{"compound": "Hf3Sr4O10", "space_group": "I4/mmm", "system": "under 5 GPa pressure", "method": "TASK", "calculated band gap [eV]": 5.17}
{"compound": "SnZnAsP", "space_group": "I212121", "system": "uniaxial strain ∥ [100]: +2.4%", "method": "GW (G₀W₀@r2SCAN)", "calculated band gap [eV]": 1.04}
{"compound": "MoZn2O4", "space_group": "C2/c", "system": "uniaxial strain ∥ [010]: +2.4%", "method": "GLLB-SC", "calculated band gap [eV]": 1.27}
{"compound": "Sc5P4S", "space_group": "I4/mmm", "method": "PBEsol", "calculated band gap [eV]": 0.00}
{"compound": "ordered Ge0.5Sn0.5OI", "space_group": "P4mm", "system": "at the lattice parameters of GeSnO2Br2", "method": "LDA", "calculated band gap [eV]": 0.00}
{"compound": "Nb2TiPtS8", "space_group": "P3m1", "system": "under 1.5 GPa pressure", "method": "HSE06+D3(BJ)", "calculated band gap [eV]": 0.00}
{"compound": "Al3GaSe6", "space_group": "Cm", "system": "+1.5% biaxial strain in the (001) plane", "method": "HSEsol", "calculated band gap [eV]": 2.98}
{"compound": "cinnabar (mercury sulfide)", "system": "+0.75% biaxial strain parallel to (11-20)", "lab value": "unstrained HgS (P3121): band gap 2.0 eV (red form)", "method": "HSE06+D3", "remark": "doubtful: two programs disagree under rev-vdW-DF2", "calculated band gap [eV]": 2.60}
{"compound": "Y6O3N2", "space_group": "C2/m", "system": "at the lattice parameters of Sc6O3N2", "method": "r²SCAN", "calculated band gap [eV]": 0.00}
{"compound": "W3ReS4Se4", "space_group": "Imm2", "method": "r2SCAN+D3(BJ)", "calculated band gap [eV]": 0.00}
{"compound": "InIr4Sr2Ge3", "space_group": "P-4m2", "system": "at the lattice parameters of Ca2Ir4InGe3", "method": "HSE06", "calculated band gap [eV]": 0.00}
{"compound": "Co7Rh", "space_group": "Fm-3m", "system": "+4.5% biaxial strain parallel to (001)", "method": "WC", "calculated band gap [eV]": 0.00}
{"compound": "lead metastannate (PbSnO3)", "space_group": "R-3", "lab value": "PbSnO3 (Fd-3m): band gap 2.8 eV (powder, UV-vis diffuse reflectance)", "method": "rev-vdW-DF2", "calculated band gap [eV]": 2.57}
{"compound": "NiPtCu6", "space_group": "P4/mmm", "method": "HSEsol", "calculated band gap [eV]": 0.00}
{"compound": "Sc3UCo6Ge2", "space_group": "P3m1", "system": "+3% biaxial strain in the (0001) plane", "method": "PBEsol+SOC", "calculated band gap [eV]": 0.00}
{"compound": "TiBaP2", "space_group": "R-3m", "system": "at the lattice parameters of BaHfP2", "method": "HSE06", "calculated band gap [eV]": 0.00}